Calculated properties

1. Si3CN4 in Pm: r2SCAN+D3(BJ) mean high-frequency relative permittivity 5.178, zero-frequency electronic refractive index (directional average) 2.275
2. Al2ScLuO6 in R3: DFT-r2SCAN mean high-frequency relative permittivity 3.879, zero-frequency electronic refractive index (directional average) 1.970, linear birefringence (e-ray index minus o-ray index) -0.054
3. OsRbCsO2F4 in Cm, ε_biax = +3% in the (001) plane: DFT-PBEsol (remark: doubtful) mean high-frequency relative permittivity 2.646, zero-frequency electronic refractive index (directional average) 1.627
4. KRbAl2O4 in I-4: DFT-PBEsol mean high-frequency relative permittivity 2.834, zero-frequency electronic refractive index (directional average) 1.683, linear birefringence (e-ray index minus o-ray index) -0.009
5. HgZnBe2S4 in P-42m, ε_biax = -1% in the (001) plane: AK13 mean high-frequency relative permittivity 5.337, zero-frequency electronic refractive index (directional average) 2.310, linear birefringence (e-ray index minus o-ray index) 0.082
6. PbK2SSe in P2_1/m: DFT-r2SCAN mean high-frequency relative permittivity 4.452, zero-frequency electronic refractive index (directional average) 2.110
7. TaAsO5 in P4/nmm: DFT-r2SCAN mean high-frequency relative permittivity 3.967, zero-frequency electronic refractive index (directional average) 1.992, linear birefringence (e-ray index minus o-ray index) 0.034
8. GaNa2F5 in P4/mmm: AK13 mean high-frequency relative permittivity 1.679, zero-frequency electronic refractive index (directional average) 1.296, linear birefringence (e-ray index minus o-ray index) 0.018
9. K4InI3Br2 in C2/m: DFT-PBEsol mean high-frequency relative permittivity 3.553, zero-frequency electronic refractive index (directional average) 1.885
10. SnSi5C6 in Pmm2: DFT-PBEsol (remark: doubtful) mean high-frequency relative permittivity 7.620, zero-frequency electronic refractive index (directional average) 2.760
11. AuK5I4 in C2/m: DFT-r2SCAN mean high-frequency relative permittivity 2.909, zero-frequency electronic refractive index (directional average) 1.706
12. zinc-blende BeSe in F-43m, +0.5% biaxial strain in the (001) plane: DFT-PBEsol mean high-frequency relative permittivity 6.114, zero-frequency electronic refractive index (directional average) 2.473, linear birefringence (e-ray index minus o-ray index) -0.008; vs measured: unstrained BeSe (F-43m): electronic permittivity = 6.1
13. TiCu4Te4 in I-42m: DFT-PBEsol (remark: doubtful) mean high-frequency relative permittivity 13.71, zero-frequency electronic refractive index (directional average) 3.703
14. CdCuCsTe2 in Cmme: AK13 mean high-frequency relative permittivity 4.832, zero-frequency electronic refractive index (directional average) 2.198
15. SnCdMgSeS2 in Cm: DFT-PBEsol (remark: doubtful) mean high-frequency relative permittivity 12.43, zero-frequency electronic refractive index (directional average) 3.525
16. TaLaSr2Se6 in R-3: DFT-PBEsol (remark: doubtful) mean high-frequency relative permittivity 10.93, zero-frequency electronic refractive index (directional average) 3.307
17. Cd2Mg3ZnTe6 in P1: DFT-PBEsol mean high-frequency relative permittivity 7.023, zero-frequency electronic refractive index (directional average) 2.650
18. lithium peroxide in P4_2/mnm, at p = 6 GPa: DFT-r2SCAN mean high-frequency relative permittivity 2.553, zero-frequency electronic refractive index (directional average) 1.598, linear birefringence (e-ray index minus o-ray index) -0.153
19. SrCaMgSe3 in C2/c: DFT-PBEsol mean high-frequency relative permittivity 6.062, zero-frequency electronic refractive index (directional average) 2.462
20. ordered Si1.5Ge1.5N4 in R-3m: DFT-PBEsol mean high-frequency relative permittivity 6.037, zero-frequency electronic refractive index (directional average) 2.457, linear birefringence (e-ray index minus o-ray index) 0.047
21. Mg2BN2Br in C2/c, at p = 4 GPa: DFT (LDA) mean high-frequency relative permittivity 3.844, zero-frequency electronic refractive index (directional average) 1.960
22. Zn2Si2Sb3As in C2: DFT-r2SCAN (remark: doubtful) mean high-frequency relative permittivity 13.80, zero-frequency electronic refractive index (directional average) 3.716
23. orthorhombic perovskite MgTiO3 in Pnma: DFT-r2SCAN mean high-frequency relative permittivity 5.574, zero-frequency electronic refractive index (directional average) 2.361; vs measured: MgTiO3 (geikielite (hexagonal), R-3): refractive index = 2.19 (mean index)
24. RbLiCdSe2 in I-4m2: DFT-r2SCAN mean high-frequency relative permittivity 4.605, zero-frequency electronic refractive index (directional average) 2.146, linear birefringence (e-ray index minus o-ray index) -0.150
25. sodium potassium niobate in Pm, ε_biax = -2.25% in the (001) plane, all other strains zero: r2SCAN+D3(BJ) mean high-frequency relative permittivity 4.888, zero-frequency electronic refractive index (directional average) 2.211; vs measured: Na0.5K0.5NbO3 (alloy, Amm2): refractive index = 2.247 (film, at 670 nm, in the basal plane, 298 K, waveguide refractometry); unstrained KNaNb2O6 (alloy, Amm2): electronic permittivity = 4.8 (99% dense, 295 K, oscillator fit to infrared reflectivity and THz spectra)
26. Ca2SF2 in P-3m1: DFT-r2SCAN mean high-frequency relative permittivity 3.173, zero-frequency electronic refractive index (directional average) 1.781, linear birefringence (e-ray index minus o-ray index) -0.081
27. ThLi2Rb2O4 in C2/m: AM05 mean high-frequency relative permittivity 3.430, zero-frequency electronic refractive index (directional average) 1.852
28. Be3HgS2Se2 in Cmm2: DFT-PBEsol mean high-frequency relative permittivity 7.041, zero-frequency electronic refractive index (directional average) 2.653
29. Ag2InBS4 in I-4, +3% biaxial strain in the (001) plane: DFT-PBEsol (remark: doubtful) mean high-frequency relative permittivity 8.123, zero-frequency electronic refractive index (directional average) 2.850
30. InLi2LaO4 in P-3m1: DFT-PBEsol mean high-frequency relative permittivity 3.869, zero-frequency electronic refractive index (directional average) 1.967, linear birefringence (e-ray index minus o-ray index) -0.362
31. Sr4B2O6BrCl in P3m1, using the Ba4B2O6BrCl cell parameters: HLE16 mean high-frequency relative permittivity 2.404, zero-frequency electronic refractive index (directional average) 1.550, linear birefringence (e-ray index minus o-ray index) -0.078
32. ordered Cd0.5Zn0.5S in P3m1, ε_biax = -1% in the (0001) plane: DFT-PBEsol (remark: doubtful) mean high-frequency relative permittivity 6.244, zero-frequency electronic refractive index (directional average) 2.499